Calculated properties

r2SCAN+U gives MgNiO(OH)F in Pmmn a volume of 8.8 Å³ per atom.
r2SCAN+D4 gives AuHg2Te2F in P21 a magnetic moment of 0.00 μB per atom.
r2SCAN+rVV10 predicts that CrRbBr3 in C2/c has a formation energy of -1.42 eV per atom.
r2SCAN predicts that Os2Y in Fd-3m has a bulk modulus of 225 GPa.
r2SCAN+rVV10 gives SrAg2SiS4 in I-42m a formation energy of -1.02 eV per atom.
r2SCAN gives Gd2O2Te in I4/mmm a formation energy of -3.19 eV per atom.
r2SCAN+rVV10 predicts that CrCs2S2 in Ibam has a density of 3.99 g/cm³, an energy above competing phases of 6 meV/atom and a cohesive energy of 3.46 eV/atom.
r2SCAN gives stibivanite (VSb2O5) in C2/c a formation energy of -1.87 eV per atom.
r2SCAN predicts that IrPb in P6/mmm has a density of 15.52 g/cm³, a cohesive energy of 4.71 eV/atom and a states at Fermi level of 0.29 per eV per atom.
As measured, Te2SO7 (Pmn21) has a volume of 14.33 Å³/atom (diffraction). PBE gives Te2SO7 in Pmn21 a volume of 15.7 Å³ per atom.
r2SCAN predicts that Pb2MgGd2 in P4/mbm has a density of 8.88 g/cm³, an energy above competing phases of -13 meV/atom, a cohesive energy of 3.63 eV/atom and a states at Fermi level of 0.27 per eV per atom.
r2SCAN gives Zn15Lu4 in Pmmm a formation energy of -0.28 eV per atom.
r2SCAN gives ordered Cs0.75Rb0.25I in Im-3m a volume of 47.8 Å³ per atom.
r2SCAN predicts that PaSe2Cl in P21/m has a volume of 28.5 Å³ per atom.
r2SCAN+rVV10 predicts that Li2PoBr6 in P-31m has a volume of 28.0 Å³ per atom.
r2SCAN predicts that CeAuGa in Imm2 has a formation energy of -0.85 eV per atom.
r2SCAN+rVV10 predicts that NiCuLiF6 in R-3 has a formation energy of -2.24 eV per atom.
HSE06 gives Rb2NaScCl6 in Fm-3m a computed band gap of 5.54 eV.
r2SCAN predicts that strontium pyrovanadate (Sr2V2O7) in C2/m has a bulk modulus of 65 GPa.
PBE predicts that La2CCl2 in P-3m1 has a formation energy of -1.35 eV per atom.
When Hg2Na (P6/mmm) is measured, the formation enthalpy is -18.7 kcal/mol (298 K). PBE gives Hg2Na in P6/mmm a formation energy of -0.25 eV per atom.
PBE gives PdTi3O in Pm-3m a magnetic moment of 0.15 μB per atom.
In the lab, AgCuS (room-temperature orthorhombic (beta), Cmc21) shows a band gap of 0.9 eV (optical diffuse reflectance). DD-r2SCANH with spin-orbit coupling gives silver copper sulfide (AgCuS) in Cmcm a computed band gap of 1.02 eV.
Experiment gives MoVFeO7 (P-1) a volume of 14.30 Å³/atom (153 K, diffraction). r2SCAN+U predicts that MoVFeO7 in P63 has a volume of 17.4 Å³ per atom.
PBE gives NiK2H7 in R-3m a formation energy of -0.18 eV per atom.
Experiment gives MoTe2 (P63/mmc) a volume of 24.96 Å³/atom (diffraction). r2SCAN+rVV10 predicts that 2H-molybdenum ditelluride in P63/mmc has a volume of 25.7 Å³ per atom.
HSE06 gives cesium hexachloroniobate(V) (CsNbCl6) in R-3m a computed least direct gap of 3.21 eV.
r2SCAN gives Re2AgO8 in P-1 (remark: the magnetic order is undecided) a magnetic moment of 0.09 μB per atom.
r2SCAN gives W3Ti5B4N4 in Pmm2 a density of 9.26 g/cm³, an energy above competing phases of 38 meV/atom, a cohesive energy of 6.94 eV/atom and a states at Fermi level of 0.27 per eV per atom.
r2SCAN+U gives O3-NaCrO2 in R-3m a volume of 10.2 Å³ per atom.
r2SCAN gives ScPd in Pnma a magnetic moment of 0.00 μB per atom.
r2SCAN+rVV10 gives ZnHgMg2Po4 in Pmn21 a bulk modulus of 36 GPa.